Computed values

formula; space group; system; method; remark; result; experiment
Ba3GeSe4; Pm-3m; -; MACE-MPA-0 (machine-learned potential); without LO-TO splitting; highest-frequency Γ mode without LO–TO splitting 131 cm^-1; -
Si2N2O; Cmc21; -; r²SCAN; -; cell volume per atom 12 Å3/atom; volume 11.76 Å³/atom (diffraction)
rhombohedral Ag3CuCl2Br2; R-3m; at 1 GPa; GGA-PBEsol; -; calculated electronic band gap 0.0 eV; -
CaCd2AsBi; P3m1; -; PET-OMAD-S (machine-learned potential); without LO-TO splitting; highest-frequency Γ mode without LO–TO splitting 163 cm^-1; -
monoclinic ordered Ge0.5Si0.5O2; C2; -0.5% uniaxial strain along [001]; GGA-PBEsol; -; electron band mass 0.63 m0; -
trigonal tellurium; P3121; -0.75% biaxial strain in the (11-20) plane; PET-MAD-S 1.6+D3(BJ) (machine-learned potential); without LO-TO splitting; highest-frequency Γ mode without LO–TO splitting 136 cm^-1; unstrained Te (hexagonal (trigonal) tellurium, P3121): highest zone-centre phonon 141.1 cm⁻¹ (Raman)
tetragonal ordered Zr0.5Ti0.5O2; I-4m2; -1% biaxial strain in the (001) plane; PET-OMat-S (machine-learned potential); -; cell volume per atom 13 Å3/atom; -
Cd4S2SeTe; C2/m; -; r²SCAN; -; mean bond length between the Cd site and its 6 nearest neighbours 2.848 Å; -
zincblende aluminium nitride; -; -1.6% biaxial strain in the (001) plane; PET-OMAD-S+D3(BJ) (machine-learned potential); -; "energy difference ΔE with respect to the unstrained lattice 4.685 meV atom⁻¹; ⟨σ∥⟩ (tension positive) -4.665 GPa"; -
Ni2GeSi; P21/m; at 2.5 GPa; GGA-PBEsol; -; cell volume per atom 12 Å3/atom; -
RbN2; I4/mmm; +1.5% biaxial strain in the (100) plane, other dimensions held; GGA-PBEsol; -; "DOS near EF (about ±0.2 eV) 0.671 states/eV per atom; mean Fermi speed 3.263 10⁵ m/s; energy difference ΔE with respect to the unstrained lattice 1.421 meV atom⁻¹; ⟨σ∥⟩ (tension positive) 0.851 GPa"; -
WMo; Cmme; -; EAM (force field); without LO-TO splitting; highest-frequency Γ mode without LO–TO splitting 271 cm^-1; -
Li2NiMn3O8; R-3m; +0.5% biaxial strain in the (0001) plane; HSE; not the ground state; calculated electronic band gap 2.2 eV; -
trigonal Zr2SiN3; P-3m1; -; MACE-MPA-0 (machine-learned potential); without LO-TO splitting; highest-frequency Γ mode without LO–TO splitting 572 cm^-1; -
orthorhombic CaFeOS; Cmcm; -; GGA-PBE; doubtful; "near-EF spin polarization -91.91 %; maximum site-projected spin moment 3.028 Bohr magnetons"; -
tetragonal Sr2HfNbO6; P4/mmm; -; GGA-PBEsol; -; formation enthalpy -3.2 eV atom⁻¹; -
Nb2Mo2S5Se3; P3m1; +2.4% biaxial strain in the (0001) plane; r2SCAN+D3(BJ); -; "energy difference ΔE with respect to the unstrained lattice 15.95 meV atom⁻¹; ⟨σ∥⟩ (tension positive) 5.419 GPa"; -
InAl5; P2/m; -1.2% uniaxial strain along [001]; PET-MAD-S 1.6 (machine-learned potential); -; cell volume per atom 17 Å3/atom; -
cubic perovskite caesium cadmium chloride; -; -; vdW-DF-C09; -; softest optical mode frequency at q = 0 (negative if unstable) 40.62 cm^-1; -
ZrSi5C3Ge3; P3m1; -; GGA-PBE; doubtful: it includes the strain energy of another functional's geometry; formation enthalpy 0.1 eV atom⁻¹; -
orthorhombic Ta5CrC3N3; Imm2; -; GGA-PBE; -; DOS near EF (about ±0.4 eV) 0.282 states/eV per atom; -
hexagonal Ni3CuIn2; P-6m2; at 12 GPa; GGA-PBE; -; cell volume per atom 14 Å3/atom; -
BiInS3; -; sheet; GGA-PBEsol; without LO-TO splitting; highest-frequency Γ mode without LO–TO splitting 278 cm^-1; -
tetragonal Sn3Se2Te; I4/mmm; -; PET-OMat-S (machine-learned potential); -; cell volume per atom 30 Å3/atom; -